{"formula": "Ni2RbCsCl6", "sg": "#187", "xc": "hybrid DFT (HSE06)", "calculated E_gap [eV]": 4.2}
{"formula": "ZnCd2Pt", "sg": "#123", "xc": "DFT (PBE)", "electronic density of states near the Fermi level (within about 0.4 eV) [states/eV per atom]": 0.346}
{"formula": "ordered Al0.5Ga0.5Sb", "sg": "#31", "xc": "MACE-MPA-0 (machine-learned potential)", "Hill shear modulus [GPa]": 25.63, "Hill Young's modulus EH [GPa]": 65.95, "maximum phonon frequency at Γ (simulation cell) [1/cm]": 286.8, "Poisson's ratio (Voigt–Reuss–Hill average)": 0.286, "estimated Vickers hardness (empirical correlation) [GPa]": 3.870, "polycrystalline longitudinal sound velocity [km s⁻¹]": 4.254, "measured": "Al0.5Ga0.5Sb (alloy, F-43m): Knoop hardness = 335 kgf/mm² (polycrystal)"}
{"formula": "ZnPt3S6", "sg": "#65", "xc": "WC", "electronic density of states near the Fermi level (within about 0.4 eV) [states/eV per atom]": 0.164}
{"formula": "B4PN3", "case": "free-standing 2D crystal", "xc": "GFN1-xTB (tight binding)", "mean in-plane stiffness (2D Young's modulus) [N/m]": 195.8}
{"formula": "fluorite-type lead(II) fluoride", "xc": "optB88-vdW", "calculated E_gap [eV]": 4.4, "measured": "band gap = 5.0 eV (CaF2 type, approximate)"}
{"formula": "Au2Y3", "sg": "#127", "xc": "DFT (LDA)", "mean atomic volume [Å3/atom]": 23, "measured": "volume = 25.38 Å³/atom (293 K, diffraction)"}
{"formula": "3R-gallium(II) selenide", "case": "free-standing 2D crystal, 1-layer", "xc": "PBE+D3(BJ)", "E_vac − E_VBM [eV]": 5.8, "measured": "GaSe (phase not stated): ionisation energy = 5.4 eV"}
{"formula": "InBiSe3", "case": "neutral In vacancy (V_In) in a sheet, 35 atoms per supercell", "xc": "DFT (PBEsol)", "remark": "doubtful: the moment doesn't fit the electron count, so bands are partly filled on this k-mesh", "net spin magnetization integrated over the cell [μB]": 2.497, "maximum site-projected spin moment [μB]": 0.307}
{"formula": "FeNi(10-10) surface", "sg": "#166", "case": "5.8 Å thick film", "xc": "DFT (PBE)", "electronic density of states near the Fermi level (within about 0.2 eV) [states/eV per atom]": 1.149, "spin polarization near EF [%]": -72.54, "maximum site-projected spin moment [μB]": 2.904}
{"formula": "rock-salt YbSe", "sg": "Fm-3m", "xc": "DFT (r2SCAN)", "electronic density of states near the Fermi level (within about 0.4 eV) [states/eV per atom]": 0.795}
{"formula": "ordered Ga0.5Al0.5P(11-20) surface", "sg": "#156", "case": "5.8 Å thick film", "xc": "TPSS", "E_vac − E_VBM [eV]": 5.7}
{"formula": "RuSi2", "sg": "#225", "xc": "DFT (PBEsol)", "mean atomic volume [Å3/atom]": 15}
{"formula": "ReMo2", "sg": "#69", "xc": "DFT (LDA)", "calculated E_gap [eV]": 0.0, "measured": "ReMo2 (phase not stated): band gap = 0 eV (a metal, no gap)"}
{"formula": "NbTiCN", "sg": "#187", "xc": "DFT (r2SCAN)", "electronic density of states near the Fermi level (within about 0.4 eV) [states/eV per atom]": 0.477}
{"formula": "Y2Sc3N5", "sg": "I4/mmm", "case": "(110) surface, 9.3 Å film", "xc": "PET-OMat-S (machine-learned potential)", "surface energy σ [J m-2]": 0.9}
{"formula": "Al3Ag(11-20) surface", "sg": "#187", "case": "7.2 Å thick film", "xc": "DFT (LDA)", "remark": "doubtful", "electronic density of states near the Fermi level (within about 0.2 eV) [states/eV per atom]": 0.440}
{"formula": "antimony", "case": "(11-20) thin film, ca. 11 Å thick, outermost antimony exchanged for germanium", "xc": "DFT (PBE)", "remark": "doubtful", "electronic density of states near the Fermi level (within about 0.2 eV) [states/eV per atom]": 0.324}
{"formula": "Ba2Ge(010) surface", "sg": "#62", "case": "10.9 Å thick film", "xc": "DFT (PBE)", "surface energy σ [J m-2]": 0.4}
{"formula": "Ru2NbTi", "sg": "#123", "xc": "DFT (r2SCAN)", "electronic density of states near the Fermi level (within about 0.2 eV) [states/eV per atom]": 0.670, "average Fermi velocity [10⁵ m/s]": 3.820}
{"formula": "cuprite copper(I) oxide(111) surface", "case": "7.3 Å thick film", "xc": "DFT (r2SCAN)", "remark": "doubtful", "separation of the film's two opposite outermost atomic planes [angstrom]": 6.143}
{"formula": "KBiS2", "sg": "R-3m", "case": "(11-20) surface, 8.2 Å film", "xc": "DFT (PBEsol)", "EA [eV]": 2.4}
{"formula": "B2 PdCu", "xc": "DFT (r2SCAN)", "remark": "doubtful", "electronic density of states near the Fermi level (within about 0.4 eV) [states/eV per atom]": 0.581}
{"formula": "MoCrN2", "sg": "#156", "xc": "DFT (PBE)", "remark": "doubtful", "electronic density of states near the Fermi level (within about 0.4 eV) [states/eV per atom]": 0.590}